First-principles data

| formula | symmetry | system | method | remark | highest Γ-point phonon frequency [cm^-1] | measured |
|---|---|---|---|---|---|---|
| GaCu2Au4 | I4/mmm | - | PET-OMat-S (machine-learned potential) | doubtful: it relaxed to a cell whose proportions differ from the given one's by over 8%; without LO-TO splitting | 190 | - |
| Li2SiS3 | Cmc2_1 | at 6 gigapascals | DFT-r2SCAN | without LO-TO splitting | 627 | - |
| Pb2ScNaO6 | R3 | +1% biaxial strain parallel to (10-10) | DFT-r2SCAN | without LO-TO splitting | 580 | - |
| InZn2LaMg | I-4m2 | - | PET-OMat-S (machine-learned potential) | without LO-TO splitting | 227 | - |
| ZrV3 | Fm-3m | on the lattice of TiV3 | DFT-PBEsol | without LO-TO splitting | 275 | - |
| MgCaAsCl | R-3m | - | r2SCAN+D3(BJ) | without LO-TO splitting | 302 | - |
| GaPtNiCa2 | Imm2 | at 4.5 gigapascals | DFT-r2SCAN | without LO-TO splitting | 249 | - |
| Ga4AlP3As2 | R3m | -3% biaxial strain in the (10-10) plane | DFT-r2SCAN | without LO-TO splitting | 450 | - |
| CdTa2O6 | Imm2 | on the lattice of ZnTa2O6 | DFT-PBEsol | without LO-TO splitting | 966 | - |
| rhombohedral In2ZnS4 | R3m | +1% biaxial strain parallel to (0001) | HSE06+D3 | without LO-TO splitting | 376 | - |
| Sb3Te2 | R-3m | - | PET-OMAD-S (machine-learned potential) | doubtful: it relaxed to a cell whose proportions differ from the given one's by over 8%; without LO-TO splitting | 147 | - |
| Zn2PtSi | P6_3/mmc | - | DFT-HSE06 | without LO-TO splitting | 334 | - |
| Ag5Hf | P4/mmm | - | MACE-MPA-0 (machine-learned potential) | without LO-TO splitting | 146 | - |
| 2H-Si | - | ε_biax = +1.5% in the (0001) plane, all other strains zero | DFT-r2SCAN | without LO-TO splitting | 503 | unstrained Si (4-layer polytype, P63/mmc): highest zone-centre phonon = 516 cm⁻¹ (powder, Raman at room temperature) |
| HfYN2 | R-3m | - | DFT-PBEsol | without LO-TO splitting | 561 | - |
| W2Ni | Cmmm | on the lattice of W2Mo | DFT-HSE06 | without LO-TO splitting | 169 | - |
| Ba4CaSe5 | I4/mmm | - | DFT-PBEsol | without LO-TO splitting | 198 | - |
| CuInTe2 | I-42d | -3% uniaxial strain along [100] | WC | without LO-TO splitting | 182 | - |
| AuKRbAs | P2_1/m | ε_biax = -2.25% in the (010) plane, all other strains zero | DFT-PBEsol | without LO-TO splitting | 220 | - |
| In4B2N4AsP | Cm | - | PET-OMat-S (machine-learned potential) | without LO-TO splitting | 908 | - |
| Cu2NiCa | R3m | - | DFT-r2SCAN | without LO-TO splitting | 268 | - |
| Zn3CdSe4 | P-4m2 | -1.5% biaxial strain parallel to (110) | Stillinger-Weber (force field) | without LO-TO splitting | 334 | - |
| AgCsAsCl6 | C2 | under uniaxial strain of +1% in the [001] direction, other dimensions fixed | DFT-r2SCAN | without LO-TO splitting | 301 | - |
| BaWSe4 | I41/amd | +1% biaxial strain in the (001) plane | DFT-PBEsol | without LO-TO splitting | 317 | - |
| RhScS | F-43m | - | MACE-MPA-0 (machine-learned potential) | without LO-TO splitting | 175 | - |
| Al5P2As2Bi | R3m | -0.5% biaxial strain parallel to (0001) | PET-OMAD-S (machine-learned potential) | without LO-TO splitting | 434 | - |
| B3PAsSb | P3m1 | at 8 gigapascals | DFT-r2SCAN | without LO-TO splitting | 831 | - |
| CuH4WNS4 | I-4 | - | MACE-MPA-0+D3(BJ) (machine-learned potential) | without LO-TO splitting | 3277 | - |
| LaRb3Br6 | R-3 | - | DFT-PBEsol | without LO-TO splitting | 160 | - |
| In3GaPAs3 | R3m | - | MACE-MPA-0 (machine-learned potential) | without LO-TO splitting | 313 | - |
| Ar | Pm-3n | - | vdW-DF2 | doubtful: the pseudopotential, basis or grid may have caused an error; without LO-TO splitting | 117 | - |
| SnCl3 | C2/m | at 2 gigapascals | r2SCAN+D3(BJ) | doubtful: the cells may differ in a second way, such as a distortion that only some of them made, so their differences needn't come from the stated change; without LO-TO splitting | 389 | - |